First-principles data

compound  space group  system  theory  remark  result  lab value
RbO₃I  R3m  -  HSE  -  calculated band gap 3.46 eV  band gap 4.0 eV (powder)
CuGeP₂  I4̄2d  -  GGA-PBE  doubtful: it includes the strain energy of another functional's geometry  formation energy -0.04 eV/atom  -
rock-salt titanium(IV) carbide  Fm3̄m  +3.38% [110]/[001] shear strain  GFN1-xTB (tight binding)  -  lowest zone-center optical phonon frequency (negative if imaginary) 371.5 cm-1  -
MgNiAs  F4̄3m  -  GGA-PBEsol  -  stiffness matrix element C44 42.53 GPa; polycrystalline Poisson's ratio ν (Hill average) 0.318; polycrystalline longitudinal sound velocity 5.335 km s⁻¹; polycrystalline transverse sound velocity 2.756 km s⁻¹; θD from the mean sound velocity 367.6 K  -